Computed values

We ran PBE+D3(BJ) on a nanosheet of Pt1 S1 Se1 (#11) (number of layers: 2) and found that its IP is 5.13 eV.
When the (001) facet of scheelite-type silver perrhenate (slab thickness = 8.5 Å) is calculated with PBEsol, the IP is 7.12 eV.
We ran PBEsol on the (010) facet of Al1 In2 N3 (#44) (slab thickness = 15.2 Å) and found that its IP is 5.17 eV.
We ran LDA on a sheet of WS2 and found that its IP is 5.96 eV.
When the (112̄0) facet of Cd1 Hg4 Se1 Te4 (#160) (slab thickness = 4.6 Å) is calculated with PBEsol, the IP is 5.12 eV.
We ran PBE+D3(BJ) on the (010) facet of orthorhombic cesium lead tribromide (slab thickness = 9.1 Å) and found that its IP is 5.76 eV. When CsPbBr3 (Pnma) is measured, the ionisation energy is 5.8 eV (film).
We ran PBEsol on the (100) facet of Al1 In1 Se4 Tl2 (#121) (slab thickness = 12.0 Å) and found that its IP is 5.65 eV.
When the (112̄0) facet of Al1 As2 In4 P3 (#160) (slab thickness = 4.1 Å) is calculated with PBE, the IP is 5.24 eV.
We ran PBEsol+D3(BJ) on the (101̄0) facet of 2H-silicon carbide (#186) (5.4-Å-thick slab passivated with hydrogen) and found that its IP is 5.04 eV.
We ran PBEsol on the (112̄0) facet of Cl2 K1 Rb1 (#166) (slab thickness = 6.8 Å) and found that its IP is 5.57 eV.
We ran PBE+D4 on a nanosheet of In1 Sb1 Se3 (#160) (1 ML) (remark: doubtful) and found that its IP is 5.30 eV.
When the (11-20) surface of ZnSiSb2 (P3m1) (4.3 Å film) is calculated with LDA, the IP is 5.16 eV.